DFT results

## MnCoZrSi2 (I-4m2)
PBEsol+DMFT results
largest screened d-shell local moment in the paramagnetic phase: 1.560 μB
instantaneous d-shell moment (maximum over sites): 2.320 μB
effective mass enhancement: 3.014

## ordered Sn₀.₅Si₀.₅O₂ (P312, no. 149), under biaxial strain of +3% in the (0001) plane
DFT-r2SCAN results
E_strain: 15.86 meV per atom
average in-plane stress (tensile positive): 4.423 GPa

## Be₃CdHg₃S₇ (R3m, no. 160), ε_[0001] = +0.5%, uniaxial
DFT-r2SCAN results
harmonic average of the effective mass of holes over crystal directions: 0.360 mₑ
E_strain: 0.198 meV per atom
longitudinal stress in uniaxial tension (+) or compression (−): 0.644 GPa

## ordered Y₃Sc₀.₅In₀.₅N₄ (P2/m, no. 10), under biaxial strain of -1% in the (100) plane
DFT-r2SCAN results
volume: 13.8 Å3/atom

## Au₄Cu₃Li (I4/mmm, no. 139)
DFT-r2SCAN results
lowest ω_opt(Γ) (< 0 if imaginary): 66.64 cm⁻¹

## ordered Hf₀.₅Zr₁.₅MoSi₂ (Amm2, no. 38), under biaxial strain of +2% in the (001) plane
DFT-r2SCAN results
volume: 17.5 Å3/atom

## Hf₂PtSe₆ (R-3, no. 148)
DFT (LDA) results
harmonic average of the effective mass of holes over crystal directions: 0.336 mₑ

## Ti₂ZnGa (P4/mmm, no. 123), biaxially strained by +3.6% in the (001) plane, cell otherwise fixed
AM05 results
theoretical band gap Eg: 0.00 eV

## Co₂CuSi₂ (R3m, no. 160)
DFT-PBEsol results
ΔHf: -0.35 eV/atom

## SrTl₂Se₂O₈ (R-3m, no. 166)
vdW-DF-cx results
remark: doubtful: it includes the strain energy of another functional's geometry
ΔHf: -1.08 eV/atom

## Ag2ZnSiTe4 (I-4)
PET-OMat-S (machine-learned potential) results
remark: without LO-TO splitting
highest phonon wavenumber at q = 0 (without LO–TO splitting): 321 cm⁻¹

## K₂CdSiTe₄ (Fmm2, no. 42)
DFT-HSE06 results
theoretical band gap Eg: 1.38 eV

## V₂Pt₃Zn (P4/mmm, no. 123)
rMS-RPBEl results
remark: doubtful: it includes the strain energy of another functional's geometry
ΔHf: -0.65 eV/atom

## CaH₂Se₂ (P-3m1, no. 164)
rVV10 results
theoretical lowest direct bandgap: 2.836 eV

## α-Ga2O3 (R-3c), +2.4% biaxial strain in the (10-10) plane
HSE06+BSE results
BSE refractive index at 589 nm: 2.035
lab value: Ga2O3 (R-3c): refractive index = 2.01 (film, 269 nm, at 633 nm, spectroscopic ellipsometry)

## SnSSe (P63mc)
DFT (LDA) results
lowest ω_opt(Γ) (< 0 if imaginary): 26.41 cm⁻¹

## NpSbTe (P4/nmm, no. 129)
PET-OMat-S (machine-learned potential) results
polycrystalline shear modulus in the Voigt-Reuss-Hill approximation: 34.37 GPa
isotropic Young's modulus in the Voigt–Reuss–Hill (VRH) scheme: 85.86 GPa
C11: 98.08 GPa
C12: 61.17 GPa
C13: 28.28 GPa
C33: 89.45 GPa

## V₄CrFe₃ (P4/mmm, no. 123)
DFT-r2SCAN results
remark: doubtful: it includes the strain energy of another functional's geometry
ΔHf: 0.01 eV/atom

## CrFe₅Ga₂ (I4/mmm, no. 139)
DFT-PBEsol results
magnetic moment: 0.56 μB/atom

## Li₂S (P6₃/mmc, no. 194)
DFT-PBEsol results
remark: doubtful
cell parameter along the c axis: 7.053 Å

## SiO₂ (I4₁/amd, no. 141), ε_[100] = -1%, uniaxial
DFT-r2SCAN results
theoretical lowest direct bandgap: 6.552 eV
lab value: unstrained SiO2 (P42/mnm): optical gap = 8.75 eV (single crystal, 290 K, optical absorption threshold)

## double perovskite Ba₂MnMoO₆ (Fm-3m, no. 225)
PET-OMat-S (machine-learned potential) results
polycrystalline longitudinal elastic wave velocity vl: 5.696 km/s
polycrystalline shear wave velocity: 3.150 km/s
Debye temperature from elastic wave velocities: 431.1 K

## ordered Hg₀.₂₅Zn₀.₇₅Se (P-4m2, no. 115)
DFT-r2SCAN results
lowest ω_opt(Γ) (< 0 if imaginary): 26.71 cm⁻¹

## Sc₂FeZn₄Ge₂ (I4/mmm, no. 139)
DFT-HSE06 results
ΔHf: -0.36 eV/atom

## Dy2CuGa (P4/mmm), -2.25% uniaxial strain along [001]
DFT-PBEsol results
remark: not the ground state
length of lattice vector a: 3.481 Å
cell parameter along the c axis: 6.897 Å
D_calc: 9.107 g/cm3
average nearest-neighbour interatomic distance: 2.988 Å
shortest Cu–neighbor distance in the first coordination shell: 2.970 Å
first-shell Cu bond distance (max.): 2.970 Å

## NbSiSe (P4/nmm, no. 129), biaxially strained by +1.6% in the (001) plane, cell otherwise fixed
HSE06+D3(BJ) results
electronic density of states near the Fermi level (within about 0.2 eV): 0.280 states/eV per atom

## Pr₅P₄S (Immm, no. 71)
DFT-PBEsol results
D_calc: 6.065 g/cm3
average nearest-neighbour interatomic distance: 2.856 Å
length of lattice vector a: 4.059 Å
length of lattice vector b: 5.734 Å
cell parameter along the c axis: 20.24 Å
mean Pr-site bond distance (CN = 6): 2.867 Å

## TiSi₃C₄ (Amm2, no. 38)
DFT (LDA) results
remark: doubtful
conduction-band effective mass: 0.53 mₑ

## VTi₂Si₃C₆ (P3m1, no. 156), ε_[11-20] = -1%, uniaxial
DFT-r2SCAN results
power reflection coefficient at 589 nm: 35.83 %
index of refraction at 589 nm: 3.807
optical extinction coefficient at a wavelength of 589 nm: 0.791
index of refraction at 193 nm: 1.823
optical extinction coefficient at a wavelength of 193 nm: 1.784

## monoclinic BaBiO₃ (C2/m, no. 12), ε_[001] = -1.5%, uniaxial
DFT-r2SCAN results
E_strain: 1.843 meV per atom
longitudinal stress in uniaxial tension (+) or compression (−): -2.346 GPa

## Mn (P6₃/mmc, no. 194), at 10 GPa
DFT (LDA) results
electronic density of states near the Fermi level (within about 0.2 eV): 1.308 states/eV per atom

## Zr₆Ge₂N (P-31m, no. 162)
DFT-r2SCAN results
C33: 188.2 GPa
C44: 24.39 GPa
Poisson's ratio (Hill): 0.364
polycrystalline longitudinal elastic wave velocity vl: 4.775 km/s
polycrystalline shear wave velocity: 2.209 km/s
Debye temperature from elastic wave velocities: 270.8 K